Calculated properties

Hf2TaS3Te3 (space group P3m1, #156)
functional: r2SCAN+rVV10
density of electronic states g(E) within roughly 0.2 eV on either side of the Fermi level: 0.427 states/eV per atom
polycrystalline shear modulus in the Voigt-Reuss-Hill approximation: 22.88 GPa
VRH Young's modulus: 55.83 GPa
single-crystal elastic constant C11: 105.2 GPa
single-crystal elastic constant C12: 22.18 GPa
single-crystal elastic constant C13: 10.19 GPa

W-Pd-Pt compound WPdPt (space group Cmcm, #63), biaxially strained by +3.6% in the (100) plane
functional: PET-MAD-S 1.6 (machine-learned potential)
strain-induced change in total energy: 58.02 meV per atom
average in-plane stress (σxx + σyy)/2 (tensile > 0): 16.12 GPa

Si5C (space group P3m1, #156)
functional: r2SCAN
V/N: 16.8 Å3/atom

ordered CdS0.2Te0.8 (space group R3m, #160), ε_[1-100] = +0.8%, uniaxial
functional: r2SCAN
remark: without LO-TO splitting
maximum zone-center phonon frequency (no LO-TO splitting): 267 cm^-1

Ga4N2PAs (space group R3m, #160), cell parameters taken from Al4N2PAs
functional: r2SCAN
remark: without LO-TO splitting
maximum zone-center phonon frequency (no LO-TO splitting): 649 cm^-1

Li-V-Co-Al compound LiVCoAl (space group F-43m, #216), biaxially strained by -2.4% in the (001) plane
functional: PET-OMat-S (machine-learned potential)
strain-induced change in total energy: 11.08 meV per atom
average in-plane stress (σxx + σyy)/2 (tensile > 0): -6.301 GPa

Sn3Si5GeC3 (space group Cm), +1.5% biaxial strain in the (001) plane
functional: PET-OMAD-S (machine-learned potential)
remark: without LO-TO splitting
maximum zone-center phonon frequency (no LO-TO splitting): 710 cm^-1

MoSSe (space group Cm, #8)
functional: HISS+SOC
computed bandgap: 1.48 eV
experiment: MoSSe (Janus 1H monolayer, P3m1): optical gap = 1.75 eV (monolayer, 77 K, photoluminescence)

barium lanthanum oxide BaLa2O2 (space group I4/mmm, #139), cell parameters taken from BaY2O2
functional: HISS
lowest q = 0 optical phonon frequency ν_opt (minus sign if imaginary): -29.11 cm^-1

L21 TiNi2In
functional: PET-OMat-S (machine-learned potential)
lowest q = 0 optical phonon frequency ν_opt (minus sign if imaginary): 109.9 cm^-1

Ti-Pd-Zn compound Ti3Pd2Zn (space group P4mm, #99)
functional: LDA
magnetization M: 0.05 Bohr magnetons per atom

YHfPt4Ge2 (space group P-6m2)
functional: PBEsol
enthalpy of formation: -0.95 eV per atom

indium bismuth oxide InBiO2 (space group P6_3/mmc, #194), biaxially strained by -1.2% in the (11-20) plane
functional: r2SCAN+SOC
density of electronic states g(E) within roughly 0.2 eV on either side of the Fermi level: 0.157 states/eV per atom
strain-induced change in total energy: 3.258 meV per atom
average in-plane stress (σxx + σyy)/2 (tensile > 0): -2.702 GPa

In4PAs2Sb (space group R3m, #160)
functional: r2SCAN
enthalpy of formation: -0.32 eV per atom

Zr2Au3 (space group P4/nmm)
functional: PBEsol
V/N: 18.7 Å3/atom

scandium yttrium aluminum nitride Sc2YAl2N5 (space group R3m, #160), biaxially strained by -1.5% in the (0001) plane
functional: PBEsol
lowest q = 0 optical phonon frequency ν_opt (minus sign if imaginary): 113.3 cm^-1

1T-VS2, +1.12% [11-20]/[0001] shear strain
functional: PBEsol+SOC
density of electronic states g(E) within roughly 0.2 eV on either side of the Fermi level: 0.620 states/eV per atom
largest local spin magnetic moment μ_spin: 0.539 μB
maximum magnitude of the site-projected orbital moment: 0.006 μB

Sc2GeS (space group R-3m, #166)
functional: PBEsol
Debye temperature ΘD from the average sound velocity: 390.1 K

Ti2Pt2Ni2InAl (space group P-4m2)
functional: MACE-MPA-0 (machine-learned potential)
V/N: 14.9 Å3/atom

Ba2Ir2RhAuB4 (space group C222, #21)
functional: HSE06
Debye temperature ΘD from the average sound velocity: 328.8 K

Ag2Al2SSe3 (space group C2, #5)
functional: HISS+SOC
computed minimum direct band gap: 2.970 eV

cobalt aluminum fluoride CoAlF6 (space group R-3, #148)
functional: PBEsol
remark: without LO-TO splitting
maximum zone-center phonon frequency (no LO-TO splitting): 640 cm^-1

HgAlSeI (space group P3m1, #156)
functional: r2SCAN
enthalpy of formation: -0.67 eV per atom

Ag4H3F (space group I4/mmm, #139)
functional: HSE06
density of electronic states g(E) within roughly 0.2 eV on either side of the Fermi level: 0.030 states/eV per atom